| crystal | space group | case | method | remark | result | expt. |
|---|---|---|---|---|---|---|
| Cu2FeSiS4 | Pmn21 | spins parallel | TM | - | magnetization M 0.50 Bohr magnetons per atom | - |
| thiourea (CH4N2S) | Pnma | +2.4% uniaxial strain along [001] | r2SCAN+D3(BJ) | - | hole effective mass (harmonic mean over directions) 1.321 m0; strain energy 0.346 meV atom⁻¹; uniaxial stress (tension positive) 0.464 GPa | - |
| bcc Fe | - | +1% (110) biaxial strain | PBEsol+DMFT | - | theoretical bandgap energy 0.00 eV | unstrained Fe (Im-3m): band gap 0 eV (a metal, no gap) |
| Ga5AlP2As4 | Pmm2 | +5.4% shear strain between [010] and [001] | optB88-vdW | doubtful | effective mass of electrons 0.06 m0 | - |
| TaNbW2C3 | R3m | - | DFT (PBEsol) | - | enthalpy of formation -0.25 eV per atom | - |
| Ag7 Al1 | Fmmm | [010]–[100] shear strain: +4.5% | SG4 | - | D(E) averaged from about 0.2 eV below to about 0.2 eV above E_F 0.287 states/eV per atom | - |
| C4H4N6S5 | P21/c | - | HSE06+D3 | - | first-shell ⟨d⟩ at the S site 1.708 Å | - |
| Fe1 Ni6 Zr1 | P4/mmm | - | DFT (r2SCAN) | - | crystal density 8.741 g/cm³; average nearest-neighbor distance 2.498 Å; lattice parameter a 5.137 Å; c-axis lattice parameter 3.594 Å; average Fe-site bond length (12 nearest neighbors) 2.520 Å | - |